Simulation summary

Task: estimate the GLLB-SC result for Cd2MgS3 (cadmium magnesium sulfide) (space group P3m1, trigonal).
Answer: computed minimum vertical band gap 3.111 eV

Task: estimate the PBEsol+SOC result for Mg4As2Se (space group P-6m2).
Answer: computed minimum vertical band gap 0.559 eV

Task: estimate the DFT-PBE result for SrSnS3 (strontium tin sulfide) (space group P6_3mc, hexagonal).
Answer: computed minimum vertical band gap 0.249 eV

Task: estimate the DFT-PBEsol result for Ba2YNbO6 (space group Fm-3m) (+2% biaxial strain in the (111) plane).
Answer: computed minimum vertical band gap 2.829 eV
Experimentally, unstrained Ba2YNbO6 (Fm-3m) has a band gap of 3.8 eV (powder, diffuse reflectance).

Q: What does AM05 give for Ge3HfF10 (space group Pmmm) (on the lattice of Sn3HfF10)?
A: The computed minimum vertical band gap is 2.596 eV.

Task: estimate the DFT-r2SCAN result for ordered Sn0.5Si0.5O2 (space group P321, trigonal).
Answer: computed minimum vertical band gap 2.998 eV

Task: estimate the DFT (LDA) result for ordered Ga0.6Al0.4N (space group R3m, rhombohedral).
Answer: computed minimum vertical band gap 2.473 eV
In the lab, Ga0.6Al0.4N (alloy, wurtzite, P63mc) shows a band gap of 4.22 eV (film, 295 K, optical transmission).

Q: What does GW (G0W0@PBE) give for rutile HfO2 (space group P42/mnm)?
A: The computed minimum vertical band gap is 5.702 eV.
Experimentally, HfO2 (phase not stated) has a smallest direct gap of 5.9 eV.

Q: What does HSE06@PBE give for Na3ZnCl5 (space group I4/mcm)?
A: The computed minimum vertical band gap is 5.153 eV.

Q: What does DFT-PBE give for defect chalcopyrite cadmium gallium selenide?
A: The computed minimum vertical band gap is 1.342 eV.
Experimentally, it has a smallest direct gap of 2.41 eV (direct, optical absorption).

Task: estimate the DFT (LDA) result for ordered W0.5Mo0.5O3 (space group Pmn2_1, orthorhombic).
Answer: computed minimum vertical band gap 2.216 eV

Task: estimate the PBE0@PBE result for GaAl5N6 (gallium aluminum nitride) (space group P3m1, trigonal).
Answer: computed minimum vertical band gap 5.505 eV

Q: What does HSE06@PBE give for ordered Ge0.5Si0.5O2 (space group C2, monoclinic) (at 12 GPa)?
A: The computed minimum vertical band gap is 6.174 eV.

Task: estimate the GW (G0W0@PBE) result for cubic BaF2 (space group Fm-3m).
Answer: computed minimum vertical band gap 9.764 eV
In the lab, BaF2 (Fm-3m) shows a smallest direct gap of 11.0 eV (fluorite, single crystal, Γ15-Γ1 interband transition, above exciton peak, reflection spectra).

Q: What does HSE06@PBE give for Zr3Si3N8 (space group Imm2)?
A: The computed minimum vertical band gap is 2.487 eV.

Q: What does DFT-PBE give for a sheet of HfSSe?
A: The computed minimum vertical band gap is 1.630 eV.

Task: estimate the HSE06@PBE result for ordered Sn0.5Ge1.5SiN4 (space group Pm, monoclinic).
Answer: computed minimum vertical band gap 3.718 eV

Q: What does HSE06@PBE give for wurtzite cadmium selenide (space group P6_3mc, hexagonal)?
A: The computed minimum vertical band gap is 1.450 eV.
As measured, it has a band gap of 1.74 eV (300 K).

Task: estimate the PBE0@PBE result for Sr3Si2Sb4 (space group C2/c, monoclinic).
Answer: computed minimum vertical band gap 1.665 eV

Task: estimate the DFT-PBEsol result for ordered Mg0.2Cd0.4Zn0.4Te (space group Imm2, orthorhombic) (under biaxial strain of +1% in the (001) plane).
Answer: computed minimum vertical band gap 1.052 eV

Task: estimate the PBE0 result for CuPt-type In0.5Ga0.5As (under biaxial strain of +2.4% in the (0001) plane) (remark: doubtful: the run may have ended in a false, metastable or unconverged electronic or spin state).
Answer: computed minimum vertical band gap 0.966 eV
In the lab, In0.5Ga0.5As (alloy, F-43m) shows a band gap of 0.72 eV (polycrystal, 300 K, direct, n = 5e16 to 2.5e18 cm-3, photoconductivity).

Task: estimate the HSEsol result for TiSi2C3 (space group I-4m2, tetragonal) (under biaxial strain of -2% in the (001) plane).
Answer: computed minimum vertical band gap 1.603 eV

Task: estimate the DFT-r2SCAN result for B2AlAsSb2 (space group P3m1, trigonal).
Answer: computed minimum vertical band gap 1.477 eV

Task: estimate the HSE06@PBE result for GaAl2PAs2 (space group P3m1, trigonal) (under uniaxial strain of -0.75% in the [0001] direction).
Answer: computed minimum vertical band gap 2.060 eV